| Crystal | Symmetry | System | Functional | Remark | Result | experimental value |
|---|---|---|---|---|---|---|
| trigonal Sc₂Zr₄O₈Se₂S | P3̄m1, trigonal | - | r²SCAN+rVV10 | - | K0 89 GPa | - |
| monoclinic Mg₂Ge₂O₄(O₂) | C2, monoclinic | - | DD-RSH-CAM with spin-orbit coupling | - | calculated electronic band gap 6.1 eV | Mg2Ge2O4(O2) (Pbca): optical gap 5.68 eV (polycrystal, 295 K, diffuse reflectance) |
| LiFeAl3As4 | R3m | - | DFT (r2SCAN) | - | largest site-resolved magnetic moment 3.16 μ_B; magnetization 0.00 T; energy gain of the FM state over the most stable alternative spin configuration -145 meV per magnetic atom | - |
| Mo2O5 | C2/c | - | r²SCAN+U | - | volume per atom 15 Å3/atom | - |
| trigonal MgSb₂Te₄ | P3̄m1, trigonal | - | r²SCAN+rVV10 | - | formation enthalpy -0.3 eV per atom | - |
| tetragonal Ti₂Co₃CuGa₂ | P4₂/mcm, tetragonal | double counting: fixed, bands: pbesol, kelvin: 600 | PBEsol+DMFT at 600 K with a fixed double counting, paramagnetic | - | DMFT spectral gap in the paramagnetic state 0.0 eV; correlation-induced mass enhancement calculated with DMFT 1.74; linear specific-heat coefficient γ (DMFT, per f.u.) 36.6 mJ/(mol K²); largest long-lived local moment along one axis in paramagnetic DMFT 0.52 μ_B; largest unscreened (instantaneous) local moment along one axis within DMFT 1.60 μ_B | - |
| rhombohedral ZnGaAsPo | R3m, rhombohedral | (011̄8) face | DFT (r2SCAN) | - | surface formation energy 0.4 J/m² | - |
| tetragonal Ca₂SnS₄ | I4̄, tetragonal | - | r²SCAN+rVV10 | - | energy above the lowest-energy combination of other phases 272 meV per atom | - |
| monoclinic In₂B | P2₁/m, monoclinic | - | DFT (PBEsol) | - | formation enthalpy 0.1 eV per atom | - |
| orthorhombic Co₂FeRuS₅ | Pca2₁, orthorhombic | - | r²SCAN+rVV10 | - | net magnetization 0.0 Bohr magnetons per atom | - |
| monoclinic NaCr₂Tc₄O₅F₁₃ | C2, monoclinic | (011) face | r²SCAN+U | may be polar | surface formation energy 1.0 J/m² | - |
| rhombohedral CoNi₃Be₄ | R3, rhombohedral | - | DFT (r2SCAN) | - | formation enthalpy -0.2 eV per atom | - |
| rhombohedral MgGa₂As₂ | R3̄m, rhombohedral | - | r²SCAN+rVV10 | - | volume per atom 21 Å3/atom | - |
| monoclinic RuSiO₅ | P2, monoclinic | - | r²SCAN+rVV10 | - | density 4.17 g/cm^3; energy above the lowest-energy combination of other phases 60 meV per atom; energy of cohesion 5.47 eV per atom | - |
| monoclinic ZnInHfN₃ | Pm, monoclinic | - | DFT (r2SCAN) | - | volume per atom 13 Å3/atom | - |
| tetragonal Fe₂GaO₄ | P4₁22, tetragonal | - | hybrid DFT (HSE06) | - | calculated direct band gap 2.61 eV; density 5.53 g/cm^3; energy above the lowest-energy combination of other phases 21 meV per atom | - |
| tetragonal Fe₄Ir | I4/m, tetragonal | (310) face | DFT (r2SCAN) | - | work function 4.9 eV | - |
| trigonal NaCrTe₂ | P3̄m1, trigonal | - | DFT (r2SCAN) | - | K0 39 GPa | - |
| FeWN2 | P63/mmc | (0001) surface | DFT (r2SCAN) | - | surface formation energy 2.2 J/m² | - |
| trigonal NbNi₃Se₅ | P3m1, trigonal | - | r²SCAN+rVV10 | the magnetic order is undecided | net magnetization 0.0 Bohr magnetons per atom | - |
| rhombohedral NbVC₂ | R3̄m, rhombohedral | - | DFT (r2SCAN) | - | rigidity modulus 214 GPa; Young's modulus (Y) 515 GPa | - |
| monoclinic Ba₂Sr₂BeO₅ | P2₁/m, monoclinic | - | DFT (r2SCAN) | - | formation enthalpy -2.8 eV per atom | - |
| rhombohedral LaFe₄Si₂ | R3̄m, rhombohedral | - | DFT (r2SCAN) | - | density 6.19 g/cm^3; energy above the lowest-energy combination of other phases 65 meV per atom; energy of cohesion 4.89 eV per atom; D(EF) 0.51 per eV per atom | - |
| trigonal Cu₅V₂O₁₀ | P3̄m1, trigonal | - | r²SCAN+U | - | stabilisation energy of the lowest-energy order found (collinear or non-collinear) with respect to the candidate's own magnetic order 0.0 meV per magnetic atom; non-collinear energy gain ΔE at fixed cell and atomic positions 0.7 meV per magnetic atom; stabilisation energy of non-collinear magnetic order with respect to the lowest-energy collinear order 0.0 meV per magnetic atom; stabilisation energy of non-coplanar magnetic order with respect to the lowest-energy planar or collinear order 0.0 meV per magnetic atom; stabilization energy of the lowest collinear or noncollinear state relative to the ferromagnet 17 meV per magnetic atom; net magnetization after relaxing the spin orientations 0.00 T | - |
| monoclinic Cu₂Se₃ | P2/m, monoclinic | - | r²SCAN+rVV10 | - | volume per atom 20 Å3/atom | - |
| monoclinic AlHTe | C2/m, monoclinic | - | r²SCAN+rVV10 | - | density 4.12 g/cm^3; energy above the lowest-energy combination of other phases 17 meV per atom; energy of cohesion 3.17 eV per atom | - |
| AuRuF7 | P-1 | - | r²SCAN+rVV10 | - | formation enthalpy -1.6 eV per atom | - |
| orthorhombic Cr₃BC | Cmcm, orthorhombic | - | DFT (r2SCAN) | - | density 6.38 g/cm^3; energy above the lowest-energy combination of other phases 54 meV per atom; energy of cohesion 4.97 eV per atom; D(EF) 0.50 per eV per atom | - |
| tetragonal Rb₃K(BF₄)₄ | P4̄m2, tetragonal | (001) face | DFT (r2SCAN) | - | surface formation energy 0.1 J/m² | - |
| double perovskite LiLa₂TaO₆ | - | start: HSE06 | G₀W₀@HSE06 | - | lowest direct HSE06+G0W0 bandgap 6.70 eV; minimum direct gap minus fundamental gap (G0W0 on HSE06) 0.08 eV | - |
| ZnBe2Si3N6 | C2 | - | DFT (r2SCAN) | - | net magnetization 0.0 Bohr magnetons per atom | - |
| monoclinic Hf₃Ta₂InGaSi | P2₁/m, monoclinic | (100) face | DFT (r2SCAN) | - | surface formation energy 2.1 J/m² | - |